Task: estimate the DFT (LDA) result for URuGa5 in P4/mmm (remark: not the ground state; doubtful).
Answer: average volume per atom 17.0 Å^3/atom

Task: estimate the DD-r²SCANH result for NaMgYI6 in P312.
Answer: calculated smallest valence-to-conduction band gap at the same k-point 4.917 eV

Q: What does HSE12s give for AlCoAg14 in Cmmm?
A: The electronic DOS in a window of about ±0.4 eV centered on the Fermi energy is 0.226 states/eV per atom, the spin polarisation of the electronic states near the Fermi level is -1.33 % and the largest single-site spin moment (m_max) is 2.057 μ_B.

Task: estimate the PBEsol+D3 result for Al6Te2Se3S in P3m1 (-1% biaxial strain in the (0001) plane).
Answer: calculated smallest valence-to-conduction band gap at the same k-point 1.342 eV

Q: What does MS-B86bl give for Ba4Ga3Ge in Pmm2 (remark: doubtful: it includes the strain energy of another functional's geometry)?
A: The E_form is -0.44 eV per atom.

Q: What does SevenNet-0 (machine-learned potential) give for Ga4Al3Sb3As4 in Imm2?
A: The lowest Γ-point phonon frequency excluding acoustic modes (imaginary reported as negative) is 32.12 cm-1.

Task: estimate the DFT (r2SCAN) result for Cu2CdSnS4 in Pmm2 (on the lattice of Cu2CdSnSe4).
Answer: R at 589 nm 18.69 %, n at 589 nm 2.216, k (589 nm) 0.748, n at 193 nm 2.040 and k (193 nm) 1.544

Task: estimate the PBE0+SOC result for C14H18Br2I2N2 in P-1.
Answer: calculated smallest valence-to-conduction band gap at the same k-point 4.072 eV

Q: What does hybrid DFT (HSE06) give for Re2AlGaSi2 in P2_1/m?
A: The density is 10.83 g/cc and the mean NN distance is 2.556 Å.

Task: estimate the r²SCAN+SOC result for FeRh2In3 in P4/mmm (remark: not the ground state).
Answer: calculated band gap E_g 0.00 eV

Q: What does DFT (r2SCAN) give for LaYbH2O4 in Pm?
A: The E_onset (α = 10 μm⁻¹) is 5.425 eV, the R at 589 nm is 10.19 %, the n at 589 nm is 1.938, the k (589 nm) is 0.000, the n at 193 nm is 2.446 and the k (193 nm) is 0.619.

Task: estimate the GFN1-xTB (tight binding) result for AuCu8 in I4/mmm.
Answer: average volume per atom 14.5 Å^3/atom

Task: estimate the WC result for Sc2SSe2 in Immm.
Answer: average volume per atom 22.1 Å^3/atom

Q: What does PBEsol+DMFT give for Pb2RuTaO6 in P4/mmm?
A: The maximum long-time d-shell magnetic moment in the paramagnetic phase is 0.542 μ_B, the largest instantaneous d-shell magnetic moment is 1.347 μ_B and the ratio of the quasiparticle effective mass to the band mass is 1.839.

Q: What does rev-vdW-DF2 give for Cr2PdTe6 in P-31m?
A: The cell parameter a is 6.729 Å, the lattice constant c is 5.789 Å, the density is 7.139 g/cc, the mean NN distance is 2.686 Å, the minimum first-shell distance around Cr is 2.680 Å and the maximum first-shell Cr–neighbour separation r_max is 2.680 Å.

Task: estimate the MS-PBEl result for Ba2TaSnO6 in P4/mmm.
Answer: calculated band gap E_g 0.00 eV

Task: estimate the PET-OMat-S (machine-learned potential) result for V5NiSi2 in P-4m2.
Answer: K_0 180 GPa

Experiment gives unstrained MnC18N5H16O4 (P-1) a volume of 9.96 Å³/atom (296 K, diffraction).
Q: What does rVV10 give for MnC18N5H16O4 in P-1 (+4.5% uniaxial strain along [001])?
A: The average volume per atom is 9.8 Å^3/atom.

Task: estimate the OFR2 result for Ag2Cu3 in R-3m.
Answer: average volume per atom 13.7 Å^3/atom

Task: estimate the hybrid DFT (HSE06) result for ordered Cd0.5Zn0.5Te in Pna2_1.
Answer: calculated band gap E_g 1.82 eV

Q: What does DFT (r2SCAN) give for InAl5As4P2 in P3m1?
A: The calculated smallest valence-to-conduction band gap at the same k-point is 2.151 eV.

Task: estimate the DFT (PBEsol) result for K2AuAgTe2 in C2/m.
Answer: median of the optical transition energies 3.745 eV and harmonic average of the effective mass of holes over crystal directions 0.693 m_e

Task: estimate the DFT (PBEsol) result for Ag8Ge in I4/mmm.
Answer: lowest Γ-point phonon frequency excluding acoustic modes (imaginary reported as negative) 80.09 cm-1

Q: What does MACE-MPA-0 (machine-learned potential) give for Y8Pd in P-62m (-2.4% biaxial strain in the (0001) plane, other dimensions held)?
A: The E(ε) − E(0) is 12.06 meV per atom and the average in-plane stress (tensile positive) is -2.776 GPa.

Q: What does DFT (PBEsol) give for Nb2Ag in Cmmm?
A: The average volume per atom is 17.2 Å^3/atom.

Task: estimate the SevenNet-0 (machine-learned potential) result for BaSnCu2P2 in P-3m1.
Answer: Hill shear modulus 25.34 GPa, Young's modulus (Voigt–Reuss–Hill average) 68.18 GPa, elastic modulus C11 121.1 GPa, elastic modulus C12 70.10 GPa, elastic modulus C13 50.37 GPa and elastic modulus C33 91.38 GPa

Task: estimate the DFT (r2SCAN) result for Sr2Ca2Sb2Te in I4/mmm.
Answer: calculated smallest valence-to-conduction band gap at the same k-point 1.009 eV

Task: estimate the DFT (r2SCAN) result for WGe2 in Pnma.
Answer: calculated band gap E_g 0.00 eV

Q: What does GFN1-xTB (tight binding) give for In6AsP5 in P31m (+1.5% shear strain between [11-20] and [1-100])?
A: The E(ε) − E(0) is 0.415 meV per atom and the τ_shear is 0.348 GPa.

Q: What does vdW-DF-cx give for Ba2Ag3Se2Te2 in I4/mmm?
A: The average volume per atom is 29.0 Å^3/atom.

Q: What does WC give for LaGaPBi in C222_1 (remark: doubtful)?
A: The electronic DOS in a window of about ±0.2 eV centered on the Fermi energy is 0.051 states/eV per atom.

Task: estimate the hybrid DFT (HSE06) result for SrMoWS6 in C2/m.
Answer: density 4.374 g/cc, mean NN distance 2.385 Å, cell parameter a 5.940 Å, b-axis lattice constant 10.63 Å, lattice constant c 13.57 Å and lattice angle β of the conventional cell 97.39 degrees